Computed values

Ge2Na2O5 (C2/m); LDA+U; volume 12.7 Å³ per atom
As2Hg (Fmmm); r2SCAN; lowest optical phonon at the zone centre (negative if imaginary) -123.5 cm⁻¹
InGa2BSb3P (Cm), -1% biaxial strain in the (010) plane; PBEsol; energy relative to the unstrained cell 1.837 meV/atom; mean in-plane stress, positive in tension -1.163 GPa
MnS2 (R-3m); LDA; density of states within about 0.4 eV of the Fermi level 0.524 states/eV per atom; spin polarisation near the Fermi level -27.99 %; largest spin moment on one atom 2.726 μB; vs expt.: MnS2 (Pa-3): ordered moment = 5 μB (for Mn, 4.2 K)
GeLa2PTe2Y2 (P2/m); PET-OMat-S (machine-learned potential); bulk modulus 60 GPa
Cu2MnSb (Fm-3m); r2SCAN; computed band gap 0.00 eV
AgAuSn8 (C222); r2SCAN (remark: without LO-TO splitting); highest zone-center phonon 135 cm⁻¹
CdZnS2 (P3m1), -1% biaxial strain in the (0001) plane; r2SCAN; strain normal to the (0001) plane 0.730 %
NaRbS (P42/mmc); GW (G₀W₀@HSE06); computed smallest direct gap 3.796 eV
As2NbSi2Ti (P4mm); HSE06; computed band gap 0.00 eV
Cu3Mg2Ni (R-3m); optB88-vdW; computed band gap 0.00 eV
AgCl12Ta2 (P-1); BEEF-vdW; volume 28.8 Å³ per atom
CoZn (Pm-3m); LDA (remark: doubtful); magnetic moment 0.25 μB per atom
B1 AlN, under biaxial strain of -1% in the (110) plane; PBEsol+D3; energy relative to the unstrained cell 3.671 meV/atom; mean in-plane stress, positive in tension -7.338 GPa
At2Cs2K2O (I4/mmm), keeping the Cs2Rb2OAt2 lattice; r2SCAN+D3(BJ); lowest optical phonon at the zone centre (negative if imaginary) 26.98 cm⁻¹; mean electronic relative permittivity 3.026; long-wavelength refractive index (mean over directions) 1.740
M-O4TaY; DSH; computed smallest direct gap 7.038 eV; vs expt.: band gap = 5.0 eV (transmittance)
MgZn2Se3 (P31m), on the lattice of MgZn2S3; GW (G₀W₀@r2SCAN); computed band gap 3.74 eV
ordered Ge0.75Si0.25 (R3m), under biaxial strain of +2% in the (0001) plane; GW (G₀W₀@HSE06); computed smallest direct gap 0.793 eV
Al2GaIn2P5 (I-4m2); r2SCAN (remark: without LO-TO splitting); highest zone-center phonon 442 cm⁻¹
Br2CsF2Rb (I4mm), under 4 GPa; r2SCAN+D3(BJ); lowest optical phonon at the zone centre (negative if imaginary) 26.49 cm⁻¹; mean electronic relative permittivity 2.976; long-wavelength refractive index (mean over directions) 1.725; birefringence (extraordinary less ordinary index) 0.411
BiCs2PSr2 (P4mm); r2SCAN; volume 44.6 Å³ per atom
LiCu3TiTe4 (P-43m), +4.5% biaxial strain in the (111) plane, other dimensions held; r2SCAN; lowest optical phonon at the zone centre (negative if imaginary) 61.81 cm⁻¹; mean electronic relative permittivity 7.818; long-wavelength refractive index (mean over directions) 2.796
CaZrPbO5 (P-1), +1.2% uniaxial strain along [100]; r2SCAN; volume 14.2 Å³ per atom
AuIn6Pd3Pt2 (Immm); optPBE-vdW; formation energy -0.36 eV per atom
NbMoPt4 (Pmmm); vdW-DF3-opt1; formation energy -0.56 eV per atom
As4BeSi2Zn (I-4); PBEsol; lowest optical phonon at the zone centre (negative if imaginary) 91.44 cm⁻¹
Rh6TiW (P-6m2); PBEsol (remark: without LO-TO splitting); highest zone-center phonon 262 cm⁻¹
Sc2OS (R-3m); PBEsol; density of states within about 0.2 eV of the Fermi level 0.229 states/eV per atom; mean Fermi velocity 2.842 10⁵ m/s; shear modulus (Hill average) 86.29 GPa; Young's modulus (Hill average) 214.4 GPa; elastic constant C11 248.1 GPa; elastic constant C12 79.06 GPa
CaO6SeSi (P312), keeping the CaGeSeO6 lattice; SOGGA11; mean electronic relative permittivity 3.317; long-wavelength refractive index (mean over directions) 1.821; birefringence (extraordinary less ordinary index) -0.229
Cu6SnWSe4S4 (Imm2), +2.4% biaxial strain in the (010) plane, other dimensions held; r2SCAN; energy relative to the unstrained cell 9.616 meV/atom; mean in-plane stress, positive in tension 2.893 GPa
Ba2GeMg2Si (Pmc21); MACE-MPA-0 (machine-learned potential); shear modulus (Hill average) 17.76 GPa; Young's modulus (Hill average) 45.54 GPa; Poisson's ratio (Hill average) 0.282; longitudinal speed of sound in a polycrystal 3.777 km/s; transverse speed of sound in a polycrystal 2.080 km/s; elastic Debye temperature 225.7 K
Mo2NiRu3 (P3m1), shear strain of +2.25% between the [11-20] and [1-100] directions; r2SCAN; density of states within about 0.2 eV of the Fermi level 1.013 states/eV per atom; energy relative to the unstrained cell 1.815 meV/atom; shear stress 1.949 GPa